Calculated properties

Task: estimate the r²SCAN result for As2GeS2Te2 [#25].
Answer: cell volume per atom 26 Å³ per atom

Task: estimate the PBEsol result for MgS6Zn5 [#21] (-3% uniaxial strain along [001]).
Answer: cell volume per atom 20 Å³ per atom

Q: What does r²SCAN give for Ag3F7Hf [#8]?
A: The cell volume per atom is 14 Å³ per atom.

Q: What does HSE06+D3 give for Mo2SSe3 [#8]?
A: The cell volume per atom is 19 Å³ per atom.

Task: estimate the PET-MAD-S 1.6 (machine-learned potential) result for HgIr7 [#225] (-1% biaxial strain in the (111) plane).
Answer: cell volume per atom 15 Å³ per atom

Task: estimate the MACE-MPA-0 (machine-learned potential) result for Bi6In2N [#225].
Answer: cell volume per atom 28 Å³ per atom

Q: What does rVV10 give for C10H12P2O4 [#2]?
A: The cell volume per atom is 10 Å³ per atom.

Q: What does MACE-MPA-0 (machine-learned potential) give for Ni7Sn [Fm-3m]?
A: The cell volume per atom is 12 Å³ per atom.

Task: estimate the MACE-MPA-0+D3(BJ) (machine-learned potential) result for Lu2SeO5 [Aem2].
Answer: cell volume per atom 13 Å³ per atom

Task: estimate the PBEsol result for Co4MoRu [#216].
Answer: cell volume per atom 12 Å³ per atom

Task: estimate the PBEsol result for La5ZnPb3 [P63/mcm] (+0.8% biaxial strain in the (0001) plane).
Answer: cell volume per atom 31 Å³ per atom

Q: What does MACE-MPA-0 (machine-learned potential) give for Al4N6ScY [#6] (-1.2% uniaxial strain along [001])?
A: The cell volume per atom is 11 Å³ per atom.

Task: estimate the MACE-MPA-0 (machine-learned potential) result for Co10Cu2MoW3 [#123].
Answer: cell volume per atom 12 Å³ per atom

Task: estimate the rSCAN result for face-centered cubic elemental ruthenium (+0.5% biaxial strain in the (111) plane).
Answer: cell volume per atom 14 Å³ per atom
Experimentally, unstrained Ru (P63/mmc) has a volume of 13.57 Å³/atom (diffraction).

Q: What does r²SCAN give for Ge3Pb4Sn [#35]?
A: The cell volume per atom is 33 Å³ per atom.

Q: What does r2SCANh give for tetragonal InTe [I4/mcm] (-1.6% biaxial strain in the (100) plane)?
A: The cell volume per atom is 33 Å³ per atom.
Experimentally, unstrained InTe (Fm-3m) has a volume of 29.22 Å³/atom (diffraction).

Task: estimate the r²SCAN result for MoIr3 [P63/mmc] (+1.5% uniaxial strain along [1-100]).
Answer: cell volume per atom 15 Å³ per atom
As measured, unstrained MoIr3 (P63/mmc) has a volume of 14.29 Å³/atom (diffraction).

Q: What does MACE-MPA-0 (machine-learned potential) give for Co4Fe3Mn3 [#156]?
A: The cell volume per atom is 11 Å³ per atom.

Task: estimate the r²SCAN result for C2N4Si [#224] (+2.4% biaxial strain in the (111) plane).
Answer: cell volume per atom 20 Å³ per atom

Q: What does EAM (force field) give for TaTi3 [#139]?
A: The cell volume per atom is 18 Å³ per atom.

Task: estimate the MACE-MPA-0+D3(BJ) (machine-learned potential) result for HfZrO4 [P21/c].
Answer: cell volume per atom 13 Å³ per atom

Q: What does HSEsol give for AgBiS2 (silver bismuth sulphide) [#99]?
A: The cell volume per atom is 22 Å³ per atom.
Measurements on AgBiS2 (P-3m1) find a volume of 22.79 Å³/atom (diffraction).

Q: What does LDA give for CrN4V2W [#187] (+3% uniaxial strain along [0001])?
A: The cell volume per atom is 9 Å³ per atom.

Task: estimate the r²SCAN result for C2SiTi [#160].
Answer: cell volume per atom 12 Å³ per atom